Computed values

r2SCAN+rVV10 predicts that tetragonal CsAgTe2 (I4/mmm) has a cell volume per atom of 35.2 Å³/atom.

rev-vdW-DF2 predicts that Cs2Se (P-3m1) has an E_form of -1.02 eV per atom.

DFT (r2SCAN) gives UO3 (P212121) a cell volume per atom of 13.5 Å³/atom. Measurements on UO3 (Pm-3m) find a volume of 17.82 Å³/atom (diffraction).

r2SCAN+rVV10 predicts that Zr2AlN MAX phase has an E_form of -1.24 eV per atom.

r2SCANh predicts that NaMg2NSe (P4/mmm) has a cell volume per atom of 15.9 Å³/atom.

DFT (r2SCAN) gives hexagonal TaV3B8 (P6/mmm) a cell volume per atom of 8.1 Å³/atom.

G0W0 from r2SCAN predicts that orthorhombic lithium zinc silicate (Li2ZnSiO4) (C2221) (start: r²SCAN) has a min. Eg^dir (G0W0, r2SCAN start) of 7.20 eV and a difference between the direct and fundamental band gaps (G0W0 from r2SCAN) of 0.05 eV.

DFT-PBE predicts that hexagonal Li6B5C7 (P-62m) has a theoretical density of 2.21 g cm⁻³, an E_compound − E_competing phases of 7 meV/atom, an energy of cohesion of 5.64 eV per atom and a DOS(EF) of 0.13 per eV per atom.

r2SCAN+rVV10 gives orthorhombic Zn(OH)2·H2O (Pna21) a calculated band-gap energy of 3.45 eV.

DFT-PBE gives Pr3Au3Bi4 (I-43d) an E_form of -0.75 eV per atom.

optB86b-vdW predicts that orthorhombic fluorosilane (SiH3F) (Cmc21) has an E_form of -0.77 eV per atom.

DFT (r2SCAN) gives trigonal Cu4Mg5S7 (P-3m1) a net magnetization of 0.00 μB per atom.

HSEsol predicts that Tl3NbS4 (I-43m) has a calculated minimum direct energy gap of 3.06 eV, a theoretical density of 6.30 g cm⁻³ and an E_compound − E_competing phases of 5 meV/atom. As measured, it has an optical gap of 2.5 eV (optical transmittance edge).

DFT-PBE predicts that cubic RbIr2O6 (Fd-3m) has a net magnetization of 0.11 μB per atom.

DFT-PBE gives tetragonal Ta2RhB2 (P4/mnc) a theoretical density of 13.50 g cm⁻³, an E_compound − E_competing phases of 70 meV/atom, an energy of cohesion of 7.57 eV per atom and a DOS(EF) of 0.54 per eV per atom.

hybrid DFT (HSE06) predicts that rhombohedral NiCrO3 (R3c) has a calculated band-gap energy of 0.00 eV.

hybrid DFT (HSE06) gives tetragonal LiBeVO4 (I-4) a calculated minimum direct energy gap of 5.36 eV.

DFT (r2SCAN) gives tetragonal MnFeTe2 (P-4m2) a theoretical density of 5.35 g cm⁻³ and an energy of cohesion of 3.43 eV per atom.

DFT-PBE gives tetragonal Ga2GeTe (I-42d) a net magnetization of 0.00 μB per atom.

DFT (r2SCAN) gives rhombohedral CaCu3Mn3RuO12 (R-3) a largest atom-resolved magnetic moment of 2.44 μ_B, a spontaneous magnetization of 0.51 T and a magnitude of the spin polarization at the Fermi level of 30 %.

DFT (r2SCAN) predicts that tetragonal Rb2NpF8 (I4/mmm) (remark: the magnetic order is undecided) has a largest atom-resolved magnetic moment of 0.94 μ_B, a spontaneous magnetization of 0.05 T and an E(lowest non-FM order) − E(FM) of 0.0 meV per magnetic atom.

DFT (r2SCAN) predicts that marcasite-type platinum dibismuthide has a cell volume per atom of 26.9 Å³/atom. As measured, PtBi2 (Pa-3) has a volume of 25.09 Å³/atom (diffraction).

DFT (r2SCAN) gives LaRuSi (P4/nmm) a theoretical density of 6.86 g cm⁻³, an E_compound − E_competing phases of -38 meV/atom, an energy of cohesion of 5.81 eV per atom and a DOS(EF) of 0.73 per eV per atom.

r2SCAN+rVV10 predicts that tetragonal Hf5AlTe2 (I4/mcm) has a cell volume per atom of 20.4 Å³/atom.